First-principles data

crystal & space group & system & experiment & theory & remark & result \\
\hline
CaAl2Te4 & I422 & on the lattice of SrAl2Te4 & - & hybrid DFT (HSE06) & - & calculated E_g (direct) 2.222 eV \\
hexagonal La₂O₃ & P-3m1 & - & La2O3 (C-form, Ia-3): optical gap 5.6 eV (film, onset of strong absorption, UV absorption edge) & MS1 & - & calculated E_g (direct) 4.371 eV \\
CdGa₂O₄ & P-42m & - & CdGa2O4 (Fd-3m): band gap 3.5 eV (powder, diffuse reflectance) & hybrid DFT (HSE06) & - & calculated E_g (direct) 3.105 eV \\
BaBe2As2 & I4/mmm & on the lattice of BaBe2P2 & - & DFT (r2SCAN) & - & calculated E_g (direct) 0.267 eV \\
CsGeSbBr6 & P312 & on the lattice of CsSnSbBr6 & - & hybrid DFT (HSE06) & - & calculated E_g (direct) 3.269 eV \\
InAl₃P₂Sb₂ & Cm & +2% biaxial strain in the (001) plane, other dimensions held & - & RS-DDH & - & calculated E_g (direct) 1.517 eV \\
Cu₂HgSiSTe₂Se & Cm & +2.4% shear strain between [001] and [010] & - & hybrid DFT (HSE06) & - & calculated E_g (direct) 1.130 eV; strain energy E_s 1.219 meV atom⁻¹; τ 0.658 GPa \\
Sn3TeSe8 & R-3m & +2.25% shear strain between [11-20] and [0001] & - & r2SCAN+D3(BJ)-ATM & doubtful: the gap is so narrow that the bands may be crossed or inverted & calculated E_g (direct) 0.783 eV \\
Au3TaSe2Te2 & Cmm2 & on the lattice of Ag3TaSe2Te2 & - & hybrid DFT (HSE06) & - & calculated E_g (direct) 2.061 eV \\
rhombohedral MoS₂ & - & -2.4% biaxial strain in the (0001) plane, other dimensions held & - & B1WC & - & calculated E_g (direct) 2.805 eV \\
CuPbAsO₄ & P-1 & +0.75% biaxial strain in the (001) plane & - & hybrid DFT (HSE06) & doubtful: a label or description may not fit the structure that was computed & calculated E_g (direct) 3.406 eV \\
Ba₂ZrPbO₆ & Fm-3m & -1% uniaxial strain along [111] & - & PBEsol0 & - & calculated E_g (direct) 4.644 eV \\
KAlSiO₄ & I-4 & +2.4% biaxial strain in the (110) plane & - & DFT (LDA) & - & calculated E_g (direct) 4.348 eV \\
KLi2Sb & R3m & - & - & DFT (LDA) & - & calculated E_g (direct) 0.392 eV \\
Ga3GeCN3 & Pm & at 1.5 GPa & - & DFT (PBEsol) & - & calculated E_g (direct) 2.062 eV \\
CsBrCl2 & R-3m & - & - & GW (G0W0 from r2SCAN) & - & calculated E_g (direct) 5.566 eV \\
Zn4Se3Te & Pmm2 & - & - & hybrid DFT (HSE06) & - & calculated E_g (direct) 2.018 eV \\
Rb₂NaTa₃O₉ & P-3m1 & - & - & optB86b-vdW & - & calculated E_g (direct) 2.348 eV \\
wurtzite CdSe & - & at 2 GPa & CdSe (P63mc) at ambient pressure: band gap 1.73 eV (bulk) & DFT (LDA) & - & calculated E_g (direct) 0.397 eV \\
K₂SF₄Cl₂ & I4/m & - & - & DFT (PBEsol) & - & calculated E_g (direct) 2.146 eV \\
Zn₂TiSnO₆ & R3 & - & - & hybrid DFT (HSE06) & - & calculated E_g (direct) 4.604 eV \\
ZnTiN₂ & I-42d & +1.12% shear strain between [001] and [100] & - & DD-PBE0 & - & calculated E_g (direct) 3.551 eV \\
hexagonal CrSi₂ & - & - & smallest direct gap 0.67 eV (optical absorption) & WC & - & calculated E_g (direct) 0.535 eV \\
GaS & Pnnm & +2% uniaxial strain along [100] & unstrained GaS (P63/mmc): smallest direct gap 2.83 eV (single crystal, 298 K, peak position, possibly excitonic, reflection peak) & RS-DDH & - & calculated E_g (direct) 2.962 eV \\